Calculated properties

## RuCoNi2 in F-43m
SevenNet-l3i5 (machine-learned potential) results
remark: without LO-TO splitting
highest zone-center phonon: 242 cm⁻¹

## KO₄Br in I4₁/a
HSE06@PBE results
computed band gap: 5.10 eV

## TiTaSe₂Te₂ in P-6m2
rev-vdW-DF2 results
volume: 24.4 Å³ per atom

## CdHg₃STe₃ in Pmm2, +1.5% uniaxial strain along [100]
PET-OMAD-S (machine-learned potential) results
energy relative to the unstrained cell: 0.786 meV/atom
uniaxial stress, positive in tension: 0.528 GPa

## KLiTa₂O₆ in Cmmm
MACE-MPA-0+D3(BJ) (machine-learned potential) results
remark: without LO-TO splitting
highest zone-center phonon: 906 cm⁻¹

## InAgO in Pma2, +1.6% uniaxial strain along [010]
rev-vdW-DF2 results
computed band gap: 0.00 eV

## InGaAl₂N₄ in P3m1, -0.5% uniaxial strain along [1-100]
GGA-PBEsol results
mean transverse strain: 0.127 %

## ZnSnCl6, sheet, on the lattice of ZnGeCl6
CHGNet 0.3.0 (machine-learned potential) results
remark: without LO-TO splitting
highest zone-center phonon: 277 cm⁻¹

## 4H-silicon carbide in P6₃mc, at 10 GPa
Tersoff (force field) results
lowest optical phonon at the zone centre (negative if imaginary): 216.8 cm⁻¹

## B2 CdAg
SevenNet-0 (machine-learned potential) results
formation energy: -0.05 eV per atom
experimental value: formation enthalpy = -10.9 kJ/mol (298 K)

## Ge2N2O in Imm2, -3% uniaxial strain along [010]
PET-MAD-S 1.6 (machine-learned potential) results
energy relative to the unstrained cell: 6.222 meV/atom
uniaxial stress, positive in tension: -4.762 GPa

## Nb₆CN₂ in P312
GGA-PBE results
remark: doubtful: it includes the strain energy of another functional's geometry
formation energy: -0.80 eV per atom

## HfZrS3Se in P3m1
MACE-MPA-0+D3(BJ) (machine-learned potential) results
shear modulus (Hill average): 24.09 GPa
Young's modulus (Hill average): 60.30 GPa
elastic constant C11: 140.6 GPa
elastic constant C12: 26.99 GPa
elastic constant C13: 10.41 GPa
elastic constant C33: 45.33 GPa

## zinc-blende AlAs in F-43m
GW (G₀W₀@PBE) results
computed smallest direct gap: 2.483 eV
experimental value: smallest direct gap = 3.02 eV (zincblende, 300 K, earlier measurement quoted from literature)

## MgPdTe₄ in P2₁/c
GGA-PBE results
remark: doubtful: it includes the strain energy of another functional's geometry
formation energy: -0.34 eV per atom

## CsPbBr₂Cl in P4/mmm, +1% biaxial strain in the (110) plane
LDA results
lattice constant a: 5.792 Å
lattice constant c: 5.566 Å
density: 4.762 g/cm³
mean distance to the nearest neighbour: 3.075 Å
shortest distance from Cs to its first shell of neighbours: 4.016 Å
longest distance from Cs to its first shell of neighbours: 4.137 Å